Calculated properties

formula; space group; case; theory; remark; net magnetic moment [μB per atom]; observed
AlNiRhMn; No. 47; -; DFT (PBEsol); -; 1.10; -
AuMg2CrN; No. 123; -; DFT-LDA; not the ground state; 0.47; -
PdFe5Mn2; No. 99; -; rev-vdW-DF2; -; 1.83; -
VTi2SSe5; No. 156; +4.5% shear, axes [11-20] and [1-100]; DFT-LDA; -; 0.11; -
LaFe2Si; P63/mmc; -; DFT-LDA; -; 0.59; -
SbNiF6; No. 148; under an applied pressure of 1.5 GPa; LDA (VWN); -; 0.16; -
Cu3Au-type Pt3V; -; +3% (001) biaxial strain; r2SCAN meta-GGA; -; 0.36; unstrained Pt3V (Pm-3m): saturation moment per atom = 0.025 μB (4.2 K, high-field magnetization to 150 kOe)
CuCrTe2; Cm; -; DFT-LDA; not the ground state; 0.00; -
TiMnTe4; C2/m; at 8 GPa; optB88-vdW; -; 0.49; -
Mn2Gd2O7; No. 12; -3.6% [100] uniaxial strain, lateral dimensions fixed; HSE06 hybrid DFT; -; 1.82; -
full-Heusler Co2FeGe; -; +2% (001) biaxial strain; DFT-LDA; -; 1.26; unstrained Co2FeGe (Heusler, Fm-3m): saturation moment per atom = 1.48 μB
RhBaSbO6; No. 163; -; HSE06 hybrid DFT; -; 0.22; -
CoSmSi; No. 129; -; PBEsol+SOC; -; 1.99; -
V3BaO8; No. 12; +1% (001) biaxial strain; DFT (PBEsol); -; 0.08; -
VS; No. 186; ↑↓↑↓ spin order; HSE06 hybrid DFT; -; 0.00; -
Cu3Co4; No. 139; -; r2SCAN meta-GGA; -; 0.99; -